First-principles data

HSE06 run on C5 Si4 Sn1 (R3m) finished: calculated bandgap energy = 1.21 eV
GLLB-SC run on Mg1 Sb1 Tl1 (P4/nmm) finished: calculated bandgap energy = 0.64 eV
HISS run on Ba2 O6 Ru1 Sr1 (R-3) (remark: not the ground state; doubtful) finished: calculated bandgap energy = 1.87 eV
r²SCAN+SOC run on Cd1 S1 Se2 Te1 Zn3 (P1), under uniaxial strain of +0.8% in the [001] direction finished: calculated bandgap energy = 1.37 eV
r²SCAN run on Hf2 In1 Zr3 (P4/mmm) finished: calculated bandgap energy = 0.00 eV
HSE06 run on Ag1 Al1 Mo3 Nb3 (R3) finished: calculated bandgap energy = 0.00 eV
MS1 run on MoP (molybdenum monophosphide) (Pnma) finished: calculated bandgap energy = 0.00 eV; vs expt.: MoP (P-6m2): band gap 0 eV (a metal, no gap)
r²SCAN run on Br5 Sb1 Sr4 (C2/m) finished: calculated bandgap energy = 1.82 eV
HSEsol run on S1 Zr2 (P63/mmc), +1.5% [0001] uniaxial strain, lateral dimensions fixed finished: calculated bandgap energy = 0.00 eV
LDA run on Cs1 F6 K1 Zr1 (P312), under biaxial strain of -4.5% in the (10-10) plane finished: calculated bandgap energy = 6.66 eV
rev-vdW-DF2 run on Mo1 Ta3 (Fm-3m) finished: calculated bandgap energy = 0.00 eV
HSE06 run on Al1 Bi1 Ga2 P2 (I-4m2) finished: calculated bandgap energy = 0.59 eV